{"compound": "Mn3S2Te", "space_group": "P63mc", "system": "on the lattice of Mg3S2Te", "method": "r²SCAN", "calculated band gap [eV]": 0.4}
{"compound": "ZnCuMo₂O₈", "space_group": "P1̄", "system": "at p = 16 GPa", "method": "r2SCAN0", "calculated band gap [eV]": 3.9}
{"compound": "ordered Ba₀.₇₅Sr₀.₂₅Mg", "space_group": "P4/mmm", "method": "DFT-LDA", "calculated band gap [eV]": 0.0}
{"compound": "C4Cl4S3", "space_group": "P-1", "system": "+1.5% biaxial strain in the (001) plane", "method": "PBE0", "calculated band gap [eV]": 3.9}
{"compound": "C₁₃H₆Se₁₂", "space_group": "P1̄", "method": "HSEsol", "calculated band gap [eV]": 1.1}
{"compound": "InB₇P₆As₂", "space_group": "P3m1", "system": "(0001)-plane biaxial strain: +0.8%", "method": "rev-vdW-DF2", "calculated band gap [eV]": 0.0}
{"compound": "Cd3Zn3Se5Te", "space_group": "P3m1", "system": "-0.8% biaxial strain in the (0001) plane", "method": "HSE", "calculated band gap [eV]": 1.3}
{"compound": "AuIn2AsS2", "space_group": "I-4m2", "system": "on the lattice of AgIn2AsS2", "method": "optB88-vdW", "calculated band gap [eV]": 0.0}
{"compound": "MgHg₂Zn₃Te₆", "space_group": "Pmm2", "system": "at p = 4 GPa", "method": "AM05", "calculated band gap [eV]": 0.7}
{"compound": "RuAuF₆", "space_group": "P3̄1c", "method": "r2SCANh", "calculated band gap [eV]": 0.8}
{"compound": "C₂Cl₄N₃P", "space_group": "Cmcm", "system": "(001)-plane biaxial strain: +0.5%", "method": "M06-2X", "calculated band gap [eV]": 7.6}
{"compound": "ordered RuSi₀.₅Ge₀.₅", "space_group": "P3m1", "experimental value": "RuSi0.5Ge0.5 (alloy, P213): band gap 0.2 eV (electrical transport)", "method": "r2SCAN+rVV10", "calculated band gap [eV]": 0.0}
{"compound": "ordered Hf₀.₅Ti₀.₅Rh₃", "space_group": "P4/mmm", "method": "rMS-RPBEl", "calculated band gap [eV]": 0.0}
{"compound": "Nb₂CSe₂", "space_group": "R3̄m", "system": "initial structure: R3̄m", "method": "HSE06+D3(BJ)", "calculated band gap [eV]": 0.0}
{"compound": "C6N4", "space_group": "P21/c", "system": "at 8 GPa", "method": "r2SCAN+rVV10", "calculated band gap [eV]": 1.7}
{"compound": "HgMg₅Se₄Te₂", "space_group": "P3m1", "method": "LC-ωPBE", "calculated band gap [eV]": 6.0}
{"compound": "Mg₄SnSe₅", "space_group": "R3̄m", "system": "shear strain of +1.12% between the [0001] and [112̄0] directions", "method": "r²SCAN", "calculated band gap [eV]": 1.2}
{"compound": "C₁₄H₁₀N₄Te₄", "space_group": "P1̄", "system": "at p = 1 GPa", "method": "HSE06+D3(BJ)", "calculated band gap [eV]": 0.0}
{"compound": "Hg₃WN₄", "space_group": "I4̄2m", "system": "+2% uniaxial strain parallel to [001]", "method": "HSE", "calculated band gap [eV]": 0.8}
{"compound": "NbMnGaC", "space_group": "P6̄m2", "method": "r²SCAN", "calculated band gap [eV]": 0.0}
{"compound": "CuHg₂GaSe₄", "space_group": "Aem2", "method": "PBEsol+U", "calculated band gap [eV]": 0.0}
{"compound": "Ti₅Sb", "space_group": "Cmmm", "method": "mBEEF", "calculated band gap [eV]": 0.0}
{"compound": "Rb₂KAu₃Bi₂", "space_group": "R3̄m", "method": "r2SCAN50", "calculated band gap [eV]": 3.3}
{"compound": "HfTi₂Se₆", "space_group": "C2/m", "system": "(001)-plane biaxial strain: -2.4%", "method": "WC", "calculated band gap [eV]": 0.0}
{"compound": "Sc₃CoPt₂", "space_group": "P4/mmm", "method": "r2SCAN+SOC", "calculated band gap [eV]": 0.0}
{"compound": "rocksalt YN", "system": "ε_biax = +1.6% in the (110) plane, all other strains zero", "experimental value": "unstrained YN (Fm-3m): band gap 1.5 eV", "method": "SOGGA", "remark": "doubtful: the gap is so narrow that the bands may be crossed or inverted", "calculated band gap [eV]": 0.0}
{"compound": "Sr₆TaO₈", "space_group": "Fm3̄m", "method": "DFT-LDA", "calculated band gap [eV]": 0.0}
{"compound": "antifluorite Mg₂Si", "experimental value": "band gap 0.77 eV (antifluorite, 0 K, indirect)", "method": "HSE", "calculated band gap [eV]": 0.6}
{"compound": "SrIn", "space_group": "Cmcm", "method": "HSE12s", "calculated band gap [eV]": 0.0}
{"compound": "arsenopyrite-type FeAsSe", "experimental value": "band gap 0.6 eV (Arrhenius slope of resistivity)", "method": "HSE", "calculated band gap [eV]": 1.3}
{"compound": "Cd5MgS5Te", "space_group": "P3m1", "method": "HSE", "calculated band gap [eV]": 0.8}
{"compound": "AlVNb₂O₈", "space_group": "Cm", "system": "FM spin arrangement", "method": "HSEsol", "calculated band gap [eV]": 2.5}